Computed values

At the HSE06 level, Hg₂SiO₄ (space group Fddd) shows a calculated band gap of 3.23 eV. At the PBEsol level, Ag₅Cd₃Al₄ (0001) (space group P6̄m2) shows a surface energy per unit area of 0.49 J/m². According to r2SCAN, a neutral Co vacancy in TiFeCoAl (space group F-43m) (Co-rich) has an energy of formation of 2.86 eV. At the r2SCAN+rVV10 level, the (10-1) surface of Cs12(HF)(SH)6(SeH)4Te (space group Pm) (another cut) shows a surface energy per unit area of 0.24 J/m². According to GW (G0W0 from r2SCAN), rock-salt BaS (space group Fm3̄m) (start: r²SCAN) has a calculated band gap of 3.90 eV. Experiment gives it a band gap of 3.88 eV. According to r2SCAN, Ag₃Au₆Zn (113̄) (space group P2₁/m) has a surface energy per unit area of 0.88 J/m². At the r2SCAN level, BiSb₂O₆ (space group C2/c) shows a V/N of 13.1 A^3/atom. At the G0W0 with spin-orbit coupling level, CdBe₄Te₅ (space group I4̄) shows a calculated band gap of 3.05 eV. According to r2SCAN+rVV10, 2H-SiC (space group P63mc) has a calculated direct gap Eg^dir of 4.45 eV. As measured, SiC (3C, F-43m) has a smallest direct gap of 6.0 eV (298 K). According to r2SCAN, Ba₉W₇O₂₇ (space group R3̄m) has a mass density of 8.23 g/cc, an energy above the convex hull of competing phases of 46 meV atom⁻¹, a cohesive energy of 6.31 eV per atom and a density of states at the Fermi level of 0.19 per eV per atom. According to r2SCAN, BaCu₂O₄ (space group Pnma) has a V/N of 15.7 A^3/atom. According to r2SCAN, Co₄Ru₂OsGa₅ (space group P4/mmm) has a bulk modulus K of 214 GPa. At the r2SCAN level, NaAg3HfTe4 (space group P-43m) shows a ΔHf of -0.59 eV per atom. According to r2SCAN, antiperovskite La3AlN (space group Pm-3m) has a ⟨γ⟩_Wulff of 0.94 J/m², a relative area of the most exposed facet family in the Wulff construction of 43 %, a flatness of the equilibrium crystal shape of 1, a particle elongation (Gibbs–Wulff construction) of 1, a sphericity (Wulff construction) of 0.95 and an E_f of a 5 nm nanoparticle of -0.688 eV per atom. At the r2SCAN level, Zr₄W₃Re₅ (011̄5) (space group R3̄m) shows a surface energy per unit area of 3.13 J/m². At the the study of doping limits (r2SCAN, against HSE06's band edges) level, CaSn3O7 (space group Cc) shows a lowest Fermi level attainable by p-type doping, referenced to the VBM of 1.94 eV and an n-type Fermi-level pinning position below the conduction band edge of -1.03 eV. According to r2SCAN, Sr₅Ru₃H₁₆ (space group R3m) has a mass density of 4.35 g/cc, an energy above the convex hull of competing phases of 29 meV atom⁻¹ and a cohesive energy of 3.35 eV per atom. According to r2SCAN, 3C-GeC (210) has a surface energy per unit area of 2.54 J/m². At the HSE06 level, LiAgCdSiS4 (space group I-4) shows a calculated direct gap Eg^dir of 3.51 eV. According to HSE06, LuF₃ (space group P3̄c1) has a calculated direct gap Eg^dir of 10.11 eV. According to r2SCAN, Cu₂SiSe₃ (space group Cmc2₁) has a magnetic moment per atom of 0.00 μB per atom. At the r2SCANh level, In₁₅RhMo₈O₄₈ (space group Cmm2) shows a V/N of 12.1 A^3/atom. According to r2SCAN, Ba₂AlNbO₆ (101̄1) (space group P6₃mc) (remark: perhaps lowered by a distortion) has a surface energy per unit area of 1.20 J/m². According to r2SCAN, KPtGa₆ (203) (space group P4/nmm) has an electron work function of 3.63 eV.